[PET-MAD-S 1.6+D3(BJ) (machine-learned potential)] ordered Sc₀.₅In₀.₅N (C2/m, no. 12), +1% equibiaxial strain in (001): strain energy per atom = 2.697 meV atom⁻¹, direction-averaged in-plane stress σip (positive for tension) = 3.553 GPa
[PET-OMat-S (machine-learned potential)] CdCeNi₄ (F4̄3m, no. 216), ε_[001] = -1.5%, uniaxial: strain energy per atom = 1.101 meV atom⁻¹, stress along the uniaxial loading direction (positive for tension) = -1.596 GPa
[MACE-MPA-0 (machine-learned potential)] Ba₃O₉TaTi₂ (P4/mmm, no. 123), ε_[110] = -3%, uniaxial: strain energy per atom = 9.674 meV atom⁻¹, stress along the uniaxial loading direction (positive for tension) = -7.676 GPa
[PBEsol] As₂BaMn₂ (I4/mmm, no. 139), +1% biaxial (001) strain at constant perpendicular cell length: highest spin magnetic moment among all atomic sites = 3.268 μ_B, strain energy per atom = 1.535 meV atom⁻¹, direction-averaged in-plane stress σip (positive for tension) = 1.266 GPa [observed: unstrained As2BaMn2 (tetragonal ThCr2Si2-type, I4/mmm): ordered moment = 3.88 μB (for Mn, 10 K, neutron powder diffraction)]
[PBEsol] LaScAl2O6 (R32): calculated smallest direct gap = 3.772 eV
[r2SCAN] Cd₂Sb₂Sr (P3̄m1, no. 164): cell volume per atom = 31 Å³/atom [observed: volume = 30.04 Å³/atom (diffraction)]
[r2SCAN+D3(BJ)] MgO₂Sn (P4mm, no. 99): cell volume per atom = 17 Å³/atom
[PBEsol] ordered Ba₀.₅Sr₀.₅TiO₃ (Fm3̄m, no. 225), +0.75% equibiaxial strain in (111): calculated band gap = 1.7 eV [observed: Ba0.5Sr0.5TiO3 (alloy, Pm-3m): optical gap = 3.05 eV (film, spin-coated at 5500 rpm on Si, annealed at 850 C, Tauc plot from reflectance)]